GGA-PBEsol gives zinc blende AlP a volume of 20.4 Å³ per atom. GGA-PBEsol predicts that 2H-SiC (P63mc) has a lattice constant a of 3.075 Å, a lattice constant c of 5.047 Å, a density of 3.221 g/cm³, a mean distance to the nearest neighbour of 1.883 Å, a shortest distance from Si to its first shell of neighbours of 1.883 Å and a longest distance from Si to its first shell of neighbours of 1.897 Å. In experiments on it, a = 3.081, c = 5.039 Å (α, wurtzite) and the density is 3.2 g/cm³ (2H wurtzite, single crystal, X-ray density, X-ray diffraction). GGA-PBE gives C1 Ge3 Si3 Sn1 (Cm) a lattice constant a of 12.74 Å, a lattice constant b of 3.789 Å, a lattice constant c of 6.787 Å, a density of 4.456 g/cm³, a mean distance to the nearest neighbour of 2.219 Å and a β of the conventional cell of 100.0 °. SevenNet-l3i5 (machine-learned potential) predicts that Co4 Fe5 Pt1 (P4/mmm) has a volume of 11.2 Å³ per atom. GGA-PBEsol predicts that Ag1 Li1 P2 Te6 (C2) has a volume of 27.8 Å³ per atom. GGA-PBE predicts that an ultrathin sheet of Br2 Hf1 P2 Zr1 (at the lattice parameters of HfZrAs2Br2) has a work function of 5.11 eV. MACE-MPA-0 (machine-learned potential) predicts that Li1 O6 P1 Te1 (Imma) has a bulk modulus of 134 GPa. GGA-PBE predicts that baddeleyite-type TaNO (uniaxial strain ε = +1% along [100]) has a computed band gap of 1.97 eV. When unstrained TaNO (P21/c) is measured, the band gap is 2.4 eV (powder, diffuse reflectance).